First-principles data

Q: What does MACE-MPA-0+D3(BJ) (machine-learned potential) give for a neutral Al vacancy (V<sub>Al</sub>) (site 1 of 2) in monoclinic ScGaAl<sub>2</sub>O<sub>6</sub> in Cm (vs. pure elements, 30 atoms/cell)?
A: The formation energy is 12.90 eV.

Q: What does r²SCAN give for As substituting for S (4-fold site) in covellite CuS in P63/mmc (16.7% As)?
A: The near-Fermi-level density of states (DOS, window half-width ≈ 0.4 eV) is 0.324 states/eV per atom.

Q: What does GGA-PBEsol give for the (11-20) surface of TaNbN2 in P-6m2 (8.8 Å film)?
A: The γ<sub>surf</sub> is 3.34 J/m².

Task: estimate the PET-OMAD-S (machine-learned potential) result for the (10-10) face of aluminum nitride (AlN) (10.8-Å-thick slab).
Answer: γ<sub>surf</sub> 2.25 J/m²

Task: estimate the MACE-MPA-0+D3(BJ) (machine-learned potential) result for SiGe3N4O2 in P1.
Answer: Voigt–Reuss–Hill shear modulus 61.13 GPa, polycrystalline Young's modulus (Hill) 149.5 GPa, highest zone-center phonon frequency of the computed cell 931.8 cm⁻¹, enthalpy of mixing ΔH<sub>mix</sub> from the Cmc21 end members Ge<sub>2</sub>N<sub>2</sub>O and Si<sub>2</sub>N<sub>2</sub>O 1.535 meV atom⁻¹, Hill-averaged Poisson ratio 0.223 and longitudinal sound speed in the polycrystalline material 6.427 km s⁻¹

Task: estimate the GGA-PBEsol result for the (110) face of tetragonal Ru<sub>2</sub>ZnGe in P4/mmm (4.2-Å-thick slab).
Answer: γ<sub>surf</sub> 1.96 J/m²

Task: estimate the GGA-PBEsol result for the (001) surface of NiAu in C2/m (12.9 Å film).
Answer: workfunction 5.27 eV

Q: What does PBE+D3(BJ) give for a neutral Zn vacancy (site 2 of 2) in CdZn2O3 in P3m1 (24-atom cell) (remark: doubtful: the moment doesn't fit the electron count, so bands are partly filled on this k-mesh)?
A: The M<sub>tot</sub> per cell is 1.75 μ_B and the max. atomic spin moment m<sub>s</sub> is 0.361 μ_B.

Task: estimate the GGA-PBEsol result for hexagonal TiCoGe in P-62m (remark: doubtful: it includes the strain energy of another functional's geometry).
Answer: E<sub>form</sub> -0.66 eV per atom

Q: What does Stillinger-Weber (force field) give for Hg8SSeTe6 in Pmm2?
A: The Voigt–Reuss–Hill shear modulus is 14.95 GPa, the polycrystalline Young's modulus (Hill) is 40.38 GPa, the highest zone-center phonon frequency of the computed cell is 320.6 cm⁻¹, the Hill-averaged Poisson ratio is 0.351, the longitudinal sound speed in the polycrystalline material is 2.831 km s⁻¹ and the polycrystalline shear wave velocity is 1.357 km s⁻¹.

Task: estimate the GGA-PBEsol result for hexagonal Na<sub>8</sub>Cu<sub>4</sub>Ti<sub>4</sub>S<sub>15</sub>Cl in P-6m2.
Answer: near-Fermi-level density of states (DOS, window half-width ≈ 0.4 eV) 0.494 states/eV per atom

Q: What does MACE-MPA-0 (machine-learned potential) give for CuAl2-type chromium diantimonide?
A: The volume per atom is 21.0 Å^3/atom.
Experiment gives CrSb2 (Pnnm) a volume of 22.59 Å³/atom (diffraction).

Task: estimate the GGA-PBEsol result for the (001) face of calcium oxide (CaO) (7.2-Å-thick slab).
Answer: calculated VBM–CBM gap 2.93 eV
When bulk CaO (Fm-3m) is measured, the band gap is 7.0 eV.

Q: What does vdW-DF-cx give for a neutral Ni vacancy (V<sub>Ni</sub>) (site 2 of 2) in tetragonal Ni<sub>3</sub>Fe in I4/mmm (32-atom supercell)?
A: The near-Fermi-level density of states (DOS, window half-width ≈ 0.4 eV) is 1.041 states/eV per atom, the spin polarization near E<sub>F</sub> is -53.13 % and the max. atomic spin moment m<sub>s</sub> is 2.793 μ_B.

Task: estimate the SevenNet-l3i5 (machine-learned potential) result for a Cl-for-N substitution (Cl<sub>N</sub>) (next to 5 Hf and 1 Zr) in tetragonal HfZrN<sub>2</sub> in P4/nmm (1 out of 16).
Answer: substitution energy 3.24 eV

Q: What does PBE+D3(BJ) give for a free-standing 2D crystal of monoclinic SnPt<sub>2</sub>Se<sub>6</sub> in C2/m (N = 2 layers)?
A: The E<sub>vac</sub> − E<sub>CBM</sub> is 4.66 eV.

Q: What does AM05 give for Cd3Zn2S3Se2 in R3m?
A: The calculated VBM–CBM gap is 0.89 eV.

Q: What does GGA-PBE give for monoclinic SnSiGe in Cm?
A: The smallest separation between two non-hydrogen atoms is 2.428 Å.

Task: estimate the GGA-PBEsol result for a free-standing 2D crystal of rhombohedral tantalum disulfide (TaS<sub>2</sub>) in R-3m (N = 2 layers).
Answer: near-Fermi-level density of states (DOS, window half-width ≈ 0.2 eV) 0.485 states/eV per atom

Task: estimate the MACE-MPA-0 (machine-learned potential) result for lautite (CuAsS).
Answer: volume per atom 20.1 Å^3/atom
Experimentally, it has a volume of 19.35 Å³/atom (298 K, diffraction).

Task: estimate the GGA-PBEsol result for the (110) surface of GeSiC2 in I-42d (11.1 Å film, hydrogen-capped).
Answer: E<sub>vac</sub> − E<sub>VBM</sub> 4.78 eV

Task: estimate the optB88-vdW result for monoclinic HfTiN<sub>2</sub>Br<sub>2</sub> in P2<sub>1</sub>/m.
Answer: E<sub>form</sub> -1.89 eV per atom

Task: estimate the PBE+D3(BJ) result for a neutral Mo vacancy (V<sub>Mo</sub>) in 2H-molybdenum disulfide (24-atom supercell, S-rich conditions).
Answer: formation energy 3.91 eV

Task: estimate the GGA-PBEsol result for the (110) face of tetragonal Hf<sub>2</sub>TiC<sub>2</sub>O in I4/mmm (9.1-Å-thick slab).
Answer: workfunction 3.26 eV